- rhodium ditelluride (RhTe2) (space group Pa-3), (100)-oriented surface: r2SCAN+rVV10 work function 4.62 eV
- SrPbTe2 (space group I4_1/amd), neutral point defect V_Te: r2SCAN+rVV10 change of the net moment by a vacancy 0.00 μB
- silica (SiO2) (space group I222): r2SCAN+rVV10 formation energy -3.01 eV per atom [observed: SiO2 (phase not stated): formation enthalpy = -217.7 kcal/mol (298 K, crystalline)]
- Ra2Sc5In3O2 (space group I4/mmm): r2SCAN net magnetic moment 0.00 μB per atom
- HgCdZn2Ti9N8 (space group R3m): r2SCAN elongation of the equilibrium shape 1, flatness of the equilibrium shape 3.49, share of the equilibrium shape on its main form of face 64 %, mean surface energy of the equilibrium shape 0.91 J/m², formation energy of a 5 nm particle -1.393 eV per atom, sphericity of the equilibrium shape 0.68
- ScInI6 (space group P-31m): the study of doping limits (r2SCAN+rVV10, against HSE06's band edges) p-type doping limit above the valence-band top 0.05 eV, n-type doping limit below the conduction-band bottom -0.10 eV, higher doping limit 0.05 eV
- AlSi3C3N (space group Pmn2_1), carriers: holes: HSE06 (remark: or more) hole mass in HSE06, in the heaviest direction 50 mₑ
- Li6AcSb3 (space group R-3m): r2SCAN+rVV10 density 4.88 g/cm³, energy above competing phases 2 meV/atom, cohesive energy 3.09 eV/atom
- Sc2SeS2 (space group Immm), P on S's site: the study of a defect (r2SCAN, against HSE06's band edges) defect's formation energy in mid-gap, under the growth that favours it 1.26 eV
- Ti3Te2S4 (space group P-3m1): r2SCAN+rVV10 density 4.50 g/cm³, energy above competing phases 74 meV/atom, cohesive energy 4.82 eV/atom, states at Fermi level 0.31 per eV per atom
- Mn2AuInTe2O12 (space group P-1): r2SCAN+U density 6.39 g/cm³
- Cr2C6SbTe2 (space group P-6m2): SCAN density 4.67 g/cm³, states at Fermi level 0.18 per eV per atom
- ScCoRu (space group P4122): r2SCAN net magnetic moment 0.50 μB per atom
- α-vanadium pentoxide: r2SCAN+D4 volume 12.5 Å³ per atom [observed: volume = 12.80 Å³/atom (292 K, diffraction)]
- UHf23CO23N16 (space group Pm): r2SCANh density 9.16 g/cm³
- Ta3In2C2 (space group P-3m1), compare: mixture: RPBE volume in RPBE 16.11 Å³ per atom, formation energy in RPBE -0.350 eV per atom
- ordered Hf0.25Zr0.75C (space group R-3m): r2SCAN density 8.03 g/cm³, energy above competing phases 2 meV/atom, cohesive energy 7.76 eV/atom, states at Fermi level 0.12 per eV per atom
- Ba7LaCu4(CO4)(AsO4)7 (space group Pm): r2SCAN+U bulk modulus 58 GPa
- OsTeS (space group P2_13), neutral point defect V_Te, Te-rich limit: r2SCAN+rVV10 formation energy 4.71 eV
- Ga2O3 (space group P-3m1): r2SCAN+rVV10 bulk modulus 99 GPa [observed: Ga2O3 (C2/m): bulk modulus = 182.6 GPa (single crystal, resonant ultrasound spectroscopy)]
- Ni8Zn3GeSi12 (space group I-4m2): r2SCAN net magnetic moment 0.00 μB per atom
- TiGe2O6 (space group Pmn2_1), neutral point defect V_O: r2SCAN (remark: unsure) change of the net moment by a vacancy 0.00 μB
- rubidium hydride (RbH) (space group Pm-3m): r2SCAN+rVV10 theoretical band gap 2.94 eV [observed: RbH (Fm-3m): band gap = 4.91 eV (powder, optical transmission)]
- Ag2TeO2F4 (space group Pbcn): r2SCAN density 5.50 g/cm³, energy above competing phases 15 meV/atom, cohesive energy 3.27 eV/atom
- Th3NiPt2 (space group Cmcm), (010)-oriented surface, non-spin-polarized: r2SCAN surface energy 1.13 J/m²
- Pt2MnAl (space group I4/mmm): r2SCAN volume 14.5 Å³ per atom
- Eu2Hf7N11 (space group C2/m): r2SCAN bulk modulus 199 GPa
- BaCd4Al12S21 (space group Fmm2): r2SCAN net magnetic moment 0.00 μB per atom
- La3SnN (space group R-3m): PBEsol net magnetic moment 0.00 μB per atom
- Co5Zn8 (space group I-43m): r2SCAN density 8.37 g/cm³, energy above competing phases 72 meV/atom, cohesive energy 2.72 eV/atom, states at Fermi level 0.36 per eV per atom
- Sr4PaN4 (space group C2/m): r2SCAN+rVV10 net magnetic moment 0.00 μB per atom
- Eu2MoO6 (space group C2/c): r2SCAN net magnetic moment 1.33 μB per atom